When Sb2GaN2As (space group P3m1) is calculated with LDA (remark: without LO-TO splitting), the top optical phonon is 529 cm-1. When tetrataenite (FeNi) (under uniaxial strain of -1.5% in the [100] direction) is calculated with r²SCAN (remark: without LO-TO splitting), the top optical phonon is 307 cm-1. When AuLaPbSeTe2 (space group Cmcm) is calculated with r²SCAN (remark: without LO-TO splitting), the top optical phonon is 150 cm-1. When Pd5Si (space group R32) is calculated with HSE (remark: without LO-TO splitting), the top optical phonon is 241 cm-1. When SnZn2BaGe (space group Imm2) is calculated with GGA-PBEsol (remark: without LO-TO splitting), the top optical phonon is 201 cm-1. When Cu3CaGe (space group P4mm) is calculated with GGA-PBEsol (remark: without LO-TO splitting), the top optical phonon is 281 cm-1. When CaZr2Co2 (space group I4/mmm) is calculated with HSE (remark: without LO-TO splitting), the top optical phonon is 253 cm-1. When NbLa2KO6 (space group C2/m) ((001)-plane biaxial strain: +1%) is calculated with r²SCAN (remark: without LO-TO splitting), the top optical phonon is 792 cm-1. When Ti2Al (space group P-62m) is calculated with SOGGA (remark: without LO-TO splitting), the top optical phonon is 380 cm-1. We ran GGA-PBEsol on Ba3SrZn2As2Sb2 (space group Pm) (remark: without LO-TO splitting) and found that its top optical phonon is 256 cm-1. When β-tungsten monoboride (space group Cmcm) is calculated with PET-OMAD-S (machine-learned potential) (remark: without LO-TO splitting), the top optical phonon is 637 cm-1. Measurements on Si0.5Ge0.5 (diamond-type random alloy, Fd-3m) find a highest zone-centre phonon of 490 cm⁻¹ (film, 300 K, Raman scattering). We ran r²SCAN on SiGe (space group Amm2) (+3% shear strain between [100] and [001]) (remark: without LO-TO splitting) and found that its top optical phonon is 483 cm-1.